Formula  Symmetry  lab value  Functional  Volume [Å³ per atom]
ZrTiAs  P4/nmm, No. 129  -  GGA-PBE  17.8
SrNi4Al  Cmmm, No. 65  -  r²SCAN  14.8
h-magnesia  -  MgO (Fm-3m): volume = 9.33 Å³/atom (diffraction)  r²SCAN  11.0
Sr3Ti2Nb2O12  R3, No. 146  -  r²SCAN  12.9
1T-vanadium(IV) sulfide  -  -  GGA-PBE  19.9
CsC6  P6_3/mmc, No. 194  -  r2SCAN+rVV10  13.5
MgPd2Sn  P4/mmm, No. 123  -  r²SCAN  16.8
Na6CdS4  P6_3mc, No. 186  -  GGA-PBEsol  22.5
YAlO3  Cmcm  YAlO3 (P63/mmc): volume = 12.34 Å³/atom (diffraction)  r²SCAN  10.2
Li4Mg5O7  P-3m1, No. 164  -  r²SCAN  8.7
Zr3O2N2F2  P-3m1, No. 164  -  r²SCAN  11.5
RhPtSb  Pnma, No. 62  -  r²SCAN  17.1
CdBeSiSe4  I-4, No. 82  -  r2SCAN+rVV10  23.4
ThCr2Ge2C  P4/mmm, No. 123  -  GGA-PBE  15.0
anorpiment (diarsenic trisulfide)  P-1, No. 2  volume = 24.42 Å³/atom (diffraction)  r2SCAN+rVV10  24.7
TiW2Os3N2  P-3m1  -  r²SCAN  12.2
C15 LaRu2  Fd-3m  volume = 19.49 Å³/atom (diffraction)  r²SCAN  18.8
V5Sb4  I4/m, No. 87  -  r²SCAN  20.5
WOS2  P42_12, No. 90  -  r2SCAN+D4  17.4
ThCoGe2Si  I4mm, No. 107  -  r²SCAN  17.5
CsBa2Pb3F11  Cm, No. 8  -  r²SCAN  20.6
zirconium nitride fluoride (ZrNF)  Fmmm, No. 69  -  r2SCAN+rVV10  13.5
A15 Mo3Ir  -  -  r²SCAN  15.3
orthorhombic Ni3Sb  -  volume = 13.02 Å³/atom (diffraction)  r²SCAN  12.5